{"formula": "thortveitite (O7Sc2Si2)", "xc": "SevenNet-0+D3(BJ) (machine-learned potential)", "V/N [Å³/atom]": 12, "experiment": "volume = 11.47 Å³/atom (diffraction)"}